First-principles data

Formula & Space group & Case & experimental value & Theory & Remark & Result \\
\hline
SnNa$_2$MgS$_4$ & P$\bar{4}$2m & - & - & evGW@r²SCAN & - & calculated VBM–CBM gap 4.16 eV \\
Ta & Im-3m & +0.5% biaxial strain in the (111) plane & unstrained Ta (Im-3m): band gap = 0 eV (a metal, no gap) & HSE06 & - & calculated VBM–CBM gap 0.00 eV \\
Cu$_3$AgPt$_2$ & P4/mmm & - & - & r²SCAN+rVV10 & - & formation energy per atom -0.09 eV atom⁻¹ \\
Ga$_4$CuPd$_3$La$_2$ & P$\bar{4}$m2 & - & - & vdW-DF-cx & doubtful: it includes the strain energy of another functional's geometry & formation energy per atom -0.70 eV atom⁻¹ \\
GaIn$_4$BN$_6$ & P3 & - & - & SevenNet-l3i5+D3(BJ) (machine-learned potential) & - & minimum optical phonon frequency ω$_{min}$ at the Γ point (imaginary modes negative) 104.2 cm^-1 \\
CsYCdCl6 & P312 & - & - & r2SCAN & - & atomic volume 35.3 A^3/atom \\
MgCdHg2Se4 & P3m1 & -3% biaxial strain in the (0001) plane, other dimensions held & - & HSE06 & - & calculated VBM–CBM gap 0.62 eV \\
strontium nitride hydride & Fd$\bar{3}$m & - & - & vdW-DF-cx & - & calculated minimum vertical band gap 1.721 eV \\
GaKSe$_2$ & I$\bar{4}$2d & using the KInSe$_2$ cell parameters & - & r2SCAN & - & electron effective mass 0.34 mₑ \\
CrTiHf$_2$N$_4$ & Imma & - & - & BEEF-vdW & - & density of states N(E) averaged over approximately E$_F$ ± 0.4 eV 0.460 states/eV per atom; spin polarization around the Fermi energy -3.13 %; largest local magnetic moment (spin contribution) 1.854 μ_B \\
SnGaMn & I4/mmm & ferromagnetic order & - & r2SCAN & - & magnetization M 1.15 μ_B/atom \\
Pt$_6$CrNb & P4/mmm & - & - & SevenNet-l3i5 (machine-learned potential) & - & c$_{44}$ 71.19 GPa; Poisson's ratio (Hill) 0.372; longitudinal sound velocity v$_l$ (polycrystalline) 4.090 km s⁻¹; aggregate shear-wave velocity V$_S$ 1.846 km s⁻¹; θ$_D$^el 247.7 K \\
cesium dibromoiodide & P6$_3$/mmc & - & - & r2SCAN & - & calculated minimum vertical band gap 2.389 eV \\
CaPdBN & P4/nmm & +1% biaxial strain in the (110) plane & unstrained CaPdBN (tetragonal, P4/nmm): a = 3.774, c = 7.609 Å & r2SCAN & - & unit-cell edge length a 3.780 Å; c lattice constant 7.684 Å; ρ 5.182 g cm⁻³; nearest-neighbor distance averaged over all atoms 1.858 Å; shortest center-to-vertex distance in the B coordination polyhedron 1.367 Å; distance from B to its farthest first-shell neighbor 1.367 Å \\
GaV$_2$C MAX phase & - & biaxially strained by -1% in the (0001) plane & - & r²SCAN+D3(BJ)-ATM+SOC & - & density of states N(E) averaged over approximately E$_F$ ± 0.2 eV 0.557 states/eV per atom; strain-induced change in total energy 2.523 meV/atom; mean biaxial stress (tension positive) -3.504 GPa \\
La2NTeF & C2/m & - & - & HSE06 & - & calculated VBM–CBM gap 2.31 eV \\